First-principles data

Compound, Space group, Case, Functional, Mean atomic volume [Å^3/atom], experiment
Tl3CdSbO5, P-1, -, r2SCAN+rVV10, 17.8, -
FeF4, I4/mmm, -, r2SCAN+U, 12.2, -
Ni3Zn2Al, P-3m1, -, DFT-r2SCAN, 11.6, -
NiS2, C2/m, -, DFT-PBE, 24.4, "NiS2 (Pa-3): volume 15.24 Å³/atom (135 K, diffraction)"
rhombohedral K2Sn2O3, -, -, DFT-r2SCAN, 21.3, volume 21.28 Å³/atom (diffraction)
Ce2Mn2Cu6Al9, R-3m, -, DFT-r2SCAN, 15.7, -
CuHg2GaTe4, I-42m, -, r2SCAN+rVV10, 30.6, -
LiCuAs, P4/nmm, -, r2SCAN+rVV10, 16.1, -
LiCoPO4, Cmcm, -, DFT-PBE, 10.1, "LiCoPO4 (Pnma): volume 10.16 Å³/atom (298 K, diffraction)"
Ca6WMoO12, R-3, -, DFT-r2SCAN, 13.8, -
SnS, P213, -, DFT-PBE, 27.7, SnS (Pnma): volume 24.31 Å³/atom (diffraction)
FeSbO4, P21212, -, r2SCAN+U, 10.9, -
CrMoO4, Cm, -, r2SCAN+U, 10.6, -
TiCoRhGe, F-43m, -, DFT-r2SCAN, 13.4, -
FrCsPdBr4, Pmmm, -, r2SCAN+rVV10, 41.8, -
florenskyite (TiFeP), -, -, DFT-r2SCAN, 12.2, -
RbKSrWO5, C2/m, -, DFT-r2SCAN, 16.6, -
SrTiF6, R-3m, -, r2SCAN+U, 12.9, -
ZrTeSe, P3m1, -, r2SCAN+D4, 28.9, -
NbFe2P2, Pnma, -, DFT-r2SCAN, 12.2, -
covellite CuS, -, -, DFT-PBEsol, 16.3, volume 17.01 Å³/atom (diffraction)
alpha-KO2, -, -, DFT-PBE, 17.7, volume 18.16 Å³/atom (diffraction)
Ta2HgAs, P4/nmm, -, r2SCAN+rVV10, 19.5, -
CaFe2P4, I4/mmm, non-spin-polarized, DFT-r2SCAN, 16.0, -
Mn2(SO4)3, R3, -, r2SCAN+rVV10, 12.3, -
CsPt2S3, R-3m, -, HSEsol, 25.1, -
Li2MgGe, P63mc, -, DFT-HSE06, 17.4, -
BaFeO3, P-3m1, -, r2SCAN+U, 12.8, "BaFeO3 (R3m): volume 13.08 Å³/atom (293 K, diffraction)"
NiMn3S6, P-31c, -, DFT-r2SCAN, 17.1, -
BaPt3Se4, Pm-3n, non-spin-polarized, DFT-r2SCAN, 22.6, -
LiTi2Tc, Fm-3m, -, DFT-r2SCAN, 14.9, -
GdCrIr4, Cmmm, -, DFT-r2SCAN, 17.0, -